Within HSE06 + spin-orbit coupling, MgS0.4375Se0.5625/MgS0.5Se0.375Te0.125 on MgS0.5Se0.375Te0.125(001) is found to have a ΔE_c (MgS0.5Se0.375Te0.125 relative to MgS0.4375Se0.5625) of 0.0148 eV, a ΔE_v (MgS0.4375Se0.5625 relative to MgS0.5Se0.375Te0.125) of -0.688 eV, a calculated bandgap of MgS0.4375Se0.5625 of 3.75 eV and a calculated bandgap of MgS0.5Se0.375Te0.125 of 3.08 eV. Fm-3m YP(100) on P63/mmc Er(10-10) was studied in r2SCAN+rVV10, where its ideal work of separation (W_sep) equals 1.71 J/m², its smallest cross-interface atomic separation equals 2.66 angstrom and its V_CPD equals 0.511 eV. Ge1−xSnx (x = 0.125)/Si0.15625Ge0.71875Sn0.125 on Ge0.9Sn0.1(001) was studied in HSE06 + spin-orbit coupling, where its ΔE_c (Si0.15625Ge0.71875Sn0.125 relative to Ge0.875Sn0.125) equals 0.228 eV, its ΔE_v (Ge0.875Sn0.125 relative to Si0.15625Ge0.71875Sn0.125) equals 0.114 eV and its calculated bandgap of Ge0.875Sn0.125 equals 0.280 eV. Within r2SCAN+rVV10 with HSE06 band edges, a tetragonal RuO2(100) contact on hexagonal AgCoO2(0001) (remark: this method failed a lab check: a barrier's change between two metals on one substrate) is found to have a Schottky barrier height for electrons of 1.50 eV and a Schottky barrier height for holes of 1.30 eV. an orthorhombic ScGe(001) contact on monoclinic Al2Ge2O7(100) was studied in r2SCAN+rVV10 with HSE06 band edges (remark: this method failed a lab check: a barrier's change between two metals on one substrate), where its Schottky barrier height for electrons equals 1.08 eV and its Schottky barrier height for holes equals 4.57 eV. Within r2SCAN+rVV10, R-3m Sr3P2O8(0001) on R-3c Al2O3(0001) is found to have an ideal work of separation (W_sep) of 1.88 J/m², a smallest cross-interface atomic separation of 1.83 angstrom and a potential step due to the interface dipole of -1.82 eV. Within DFT-r2SCAN, Ti5Al2C3 MAX phase is found to have a modulus of rigidity (G) of 132 GPa and a Young's modulus E of 309 GPa. In experiments on CoIn3 (P42/mnm), the volume is 20.70 Å³/atom (diffraction). Within DFT-r2SCAN, CoIn3 [P42/mnm, tetragonal] is found to have a V/N of 20.5 A^3/atom. Within DFT-r2SCAN, a film of TiSi2 on CdZnTe2(110) is found to have a γ_int of 1.24 J/m². ZnTe/Hg0.0625Zn0.875Cd0.0625Te on ZnTe(001) was studied in HSE06 + spin-orbit coupling, where its ΔE_c (Hg0.0625Zn0.875Cd0.0625Te relative to ZnTe) equals -0.204 eV, its ΔE_v (ZnTe relative to Hg0.0625Zn0.875Cd0.0625Te) equals -0.0769 eV, its calculated bandgap of ZnTe equals 1.99 eV and its calculated bandgap of Hg0.0625Zn0.875Cd0.0625Te equals 1.71 eV. Fm-3m SrS(100) on P63/mmc MoSe2(0001) was studied in r2SCAN+rVV10 with HSE06 band edges, where its ΔE_v (SrS relative to MoSe2) equals 0.227 eV and its ΔE_c (SrS relative to MoSe2) equals 2.24 eV. Hf3SnO8 [P2] (partner: Ag(001), face: (0 0 1)) was studied in DFT-r2SCAN, where its r2SCAN work of adhesion to Ag(001) equals 0.68 J/m² and its wetting ratio with the silver (001) surface calculated using the r²SCAN meta-GGA equals 0.34. MoZnAl2 [I4/mmm, tetragonal] was studied in DFT-r2SCAN, where its calculated band gap equals 0.00 eV. trigonal Ag2F(10-10)/cubic Cu(100), fit 3 was studied in r2SCAN+rVV10, where its ideal work of separation (W_sep) equals 1.94 J/m², its smallest cross-interface atomic separation equals 2.03 angstrom and its V_CPD equals 0.495 eV. Within r2SCAN+rVV10 with HSE06 band edges, orthorhombic Ca2SiO4(100) deposited on rhombohedral GeTe(11-20) is found to have a ΔE_v (Ca2SiO4 relative to GeTe) of -3.33 eV and a ΔE_c (Ca2SiO4 relative to GeTe) of 1.90 eV. Within r2SCAN+rVV10, cubic Pt(100)/cubic ZnTe(100) is found to have a smallest cross-interface atomic separation of 2.48 angstrom and a potential step due to the interface dipole of -0.0625 eV. Within r2SCAN+rVV10, cubic VTc(100)/monoclinic As2Te3(001) (remark: this method failed a lab check: work of separation) is found to have an ideal work of separation (W_sep) of 3.51 J/m². cubic Na(110)/monoclinic Pt3Si(110), fit 2 was studied in r2SCAN+rVV10, where its ideal work of separation (W_sep) equals 1.82 J/m², its smallest cross-interface atomic separation equals 2.75 angstrom and its V_CPD equals -2.61 eV. Pm-3m CsBr(100) on C2/m Ga2O3(100) was studied in r2SCAN+rVV10, where its ideal work of separation (W_sep) equals 0.236 J/m², its smallest cross-interface atomic separation equals 3.43 angstrom and its potential step due to the interface dipole equals -0.493 eV. Within r2SCAN+rVV10, P21/m HfSe3(10-1) on I-42d CuGaS2(110), fit 2 is found to have an ideal work of separation (W_sep) of 0.510 J/m², a smallest cross-interface atomic separation of 2.44 angstrom and a potential step due to the interface dipole of 0.191 eV. rhombohedral ZnPtF6(01-12) deposited on monoclinic BiVO4(010) was studied in r2SCAN+rVV10 with HSE06 band edges, where its ΔE_v (ZnPtF6 relative to BiVO4) equals -0.734 eV and its ΔE_c (ZnPtF6 relative to BiVO4) equals 0.395 eV. hexagonal TaSi2(10-11)/tetragonal Y2BiO2(001), fit 2 was studied in r2SCAN+rVV10, where its ideal work of separation (W_sep) equals 2.57 J/m², its smallest cross-interface atomic separation equals 2.89 angstrom and its V_CPD equals 0.954 eV. Within r2SCAN+rVV10, orthorhombic BaAg2(011)/orthorhombic Cu3Al(100) is found to have an ideal work of separation (W_sep) of 1.68 J/m², a smallest cross-interface atomic separation of 2.54 angstrom and a V_CPD of -2.62 eV. Im-3m Na(111) on P-3m1 HfSe2(0001) was studied in r2SCAN+rVV10 (remark: this method failed a lab check: work of separation), where its ideal work of separation (W_sep) equals 0.953 J/m². Within r2SCAN+rVV10 with HSE06 band edges, monolayer phosphorene on Pd(111) (remark: the sheet didn't stay whole; this method failed a lab check: a barrier's change between two contacts, against spectra) is found to have a Schottky barrier height for electrons of 0.489 eV and a Schottky barrier height for holes of 1.03 eV. Within r2SCAN+rVV10, orthorhombic Pd2B(110)/tetragonal ScVO4(100) (remark: this method failed a lab check: work of separation) is found to have an ideal work of separation (W_sep) of 0.771 J/m². Within r2SCAN+rVV10, tetragonal Sn(110)/cubic Pd(111) is found to have an ideal work of separation (W_sep) of 3.13 J/m², a smallest cross-interface atomic separation of 2.52 angstrom and a V_CPD of -0.797 eV. Within r2SCAN+rVV10 with HSE06 band edges, Fm-3m KBr(100) on P4/nmm WO3(001) is found to have a ΔE_v (KBr relative to WO3) of 1.54 eV and a ΔE_c (KBr relative to WO3) of 5.39 eV. the SnS2/MoxW1−xSe2 (x = 0.75) vdW heterojunction was studied in r2SCAN+rVV10 with HSE06 band edges, where its ΔE_c (SnS2 relative to Mo0.75W0.25Se2) equals -1.14 eV. Within r2SCAN+rVV10, cubic LiAlSi(110)/cubic GaAs(110) is found to have an ideal work of separation (W_sep) of 1.89 J/m², a smallest cross-interface atomic separation of 2.45 angstrom and a potential step due to the interface dipole of -0.601 eV. Within r2SCAN+rVV10, cubic YRh2(110)/cubic YMg(110) is found to have an ideal work of separation (W_sep) of 3.36 J/m², a smallest cross-interface atomic separation of 2.45 angstrom and a V_CPD of 0.408 eV. Fm-3m MgSe(100) on P41212 MgAs4(101) was studied in r2SCAN+rVV10 with HSE06 band edges, where its ΔE_v (MgSe relative to MgAs4) equals -1.17 eV and its ΔE_c (MgSe relative to MgAs4) equals -0.0327 eV.